compound & space group & expt. & theory & result \\
\hline
Cs2ZnO2 & P21/c & - & r2SCAN & shear modulus 9.5 GPa; Young's modulus 25.8 GPa; Poisson ratio 0.36; density 5.07 g/cm³; hydrostatic bulk modulus 30.5 GPa; universal anisotropy index 0.13 \\
tetragonal Pt$_{6}$SnSb & P4/mmm & - & r2SCAN & interband ε2 (3 eV) 20; interband ε2 (5 eV) 9.8 \\
orthorhombic Y$_{3}$GaSe$_{6}$ & Cmc2$_{1}$ & - & r2SCAN+rVV10 & shear modulus 28.5 GPa; Young's modulus 73.7 GPa; Poisson ratio 0.29; density 5.22 g/cm³; hydrostatic bulk modulus 59.6 GPa; universal anisotropy index 0.45 \\
Mg5InBi4 & C2/m & - & r2SCAN+rVV10 & plasma frequency 2.60 eV; rms Fermi velocity 7.14 ×10⁵ m/s; resistivity times mean free path 55.1 ×10⁻¹⁶ Ω m²; lowest plasma frequency 1.00 eV; highest plasma frequency 3.65 eV; resistivity times mean free path along best axis 28.7 ×10⁻¹⁶ Ω m² \\
tetragonal Y$_{5}$Pd$_{2}$Sn & I4/mcm & - & r2SCAN & electrons per atom (filled shells, Y 4d) 2.0; band centre from the Fermi level (filled shells, Y 4d) -1.72 eV; electrons per atom (filled shells, Pd 4d) 9.3; band centre from the Fermi level (filled shells, Pd 4d) -3.55 eV; electrons per atom (filled shells, Sn 5s) 1.4; band centre from the Fermi level (filled shells, Sn 5s) -7.61 eV \\
tetragonal LiHfON & P4/mmm & - & HSE06 & calculated least direct gap 0.75 eV; calculated band gap with spin-orbit coupling 0.63 eV; calculated least direct gap with spin-orbit coupling 0.63 eV \\
monoclinic Sr$_{6}$CuRu$_{2}$O$_{12}$ & C2/m & - & HSE06 & calculated band gap 2.5 eV \\
monoclinic FeNi$_{6}$Pd$_{2}$ & C2/m & - & r2SCAN & site moments (Fe) 3.26 μB; site moments (Pd) 0.29 μB \\
rock-salt HoTe & Fm-3m & - & r2SCAN+rVV10 & states at Fermi level with spin-orbit coupling 0.53 per eV per atom \\
triclinic C$_{18}$H$_{26}$Cl$_{2}$N$_{2}$ & P$\bar{1}$ & volume 9.48 Å³/atom (150 K, diffraction) & r2SCAN+rVV10 & volume 9 Å³ per atom \\
K17Fe5O16 & Cm & - & HSE06 & calculated least direct gap 3.40 eV \\
tetragonal La$_{2}$Pd$_{4}$CuAs$_{3}$ & P$\bar{4}$m2 & - & r2SCAN & electrons per atom (filled shells, La 5d) 2.1; band centre from the Fermi level (filled shells, La 5d) -2.69 eV; electrons per atom (filled shells, La 4f) 0.2; band centre from the Fermi level (filled shells, La 4f) -2.06 eV; electrons per atom (filled shells, Pd 4d) 9.3; band centre from the Fermi level (filled shells, Pd 4d) -3.47 eV \\
FrBO2 & R-3c & - & r2SCAN & nearest neighbours (B–O) 1.32 Å; nearest neighbours (Fr–O) 3.07 Å \\
YCo2GeP & I4mm & - & r2SCAN & mean Bader basin volume (Y) 14.4 Å³; mean Bader basin volume (Co) 12.5 Å³; mean Bader basin volume (Ge) 17.2 Å³; mean Bader basin volume (P) 17.1 Å³ \\
orthorhombic Sc$_{3}$As & Pnma & - & r2SCAN & field gradient Vzz (As) -5.02 ×10²¹ V/m²; field gradient's asymmetry (As) 0.14; quadrupole coupling size (As) 37.7 MHz; highest NQR line (As) 18.9 MHz \\
hexagonal Ti$_{3}$MnCu$_{2}$Al$_{3}$ & P$\bar{6}$2m & - & r2SCAN & resistivity times mean free path along worst axis 21.6 ×10⁻¹⁶ Ω m² \\